crystal & space group & case & theory & volume [Å³/atom] & experiment \\
\hline
orthorhombic C$_2$Nb$_2$V & Immm & - & DFT-PBEsol & 11.9 & - \\
tetragonal AgIr$_2$Mg$_3$ & P4/mmm & - & DFT-PBEsol & 15.5 & - \\
monoclinic GeSiSn$_2$ & C2/m & - & DFT (LDA) & 26.2 & - \\
TiCu3S4 & P-43m & - & r2SCAN+SOC & 20.1 & - \\
orthorhombic CHf$_2$N$_2$Ta$_2$ & Imm2 & - & HISS & 12.6 & - \\
W6RhNi & Pm-3 & - & DFT-HSE06 & 14.9 & - \\
In5NAs3Sb & R3m & at 0.5 GPa & DFT-HSE06 & 26.7 & - \\
γ-CuTi & - & -2.4% (100) biaxial strain & EAM (force field) & 14.8 & unstrained CuTi (P4/nmm): volume 14.22 Å³/atom (diffraction) \\
LiThNS & R-3m & - & optPBE-vdW & 18.1 & - \\
TlGaCl3F3 & P1 & - & TM & 18.2 & - \\
trigonal AsIn$_2$N & P3m1 & -1.5% (10$\bar{1}$0) biaxial strain & DFT (LDA) & 20.6 & - \\
tetragonal AlBN$_2$ & P$\bar{4}$m2 & pressurized to 10 GPa & r2SCAN-L & 7.8 & - \\